{"formula": "La₂CdS₄", "sg": "Fd-3m", "xc": "optB88-vdW", "remark": "without LO-TO splitting", "highest-frequency Γ mode without LO–TO splitting [cm^-1]": 295}
{"formula": "t-tellurium", "case": "at 1.5 GPa", "xc": "PBE+rVV10L", "remark": "without LO-TO splitting", "highest-frequency Γ mode without LO–TO splitting [cm^-1]": 126, "experimental value": "Te (P3121) at ambient pressure: highest zone-centre phonon = 141.2 cm⁻¹ (powder, Raman)"}
{"formula": "ZrSSe", "case": "2D form, biaxial in-plane strain ε = +3%", "xc": "PET-OMat-S (machine-learned potential)", "remark": "without LO-TO splitting", "highest-frequency Γ mode without LO–TO splitting [cm^-1]": 289}
{"formula": "boron nitride", "case": "2D form, biaxial in-plane strain ε = +0.8%", "xc": "PET-OMat-S+D3(BJ) (machine-learned potential)", "remark": "without LO-TO splitting", "highest-frequency Γ mode without LO–TO splitting [cm^-1]": 1305}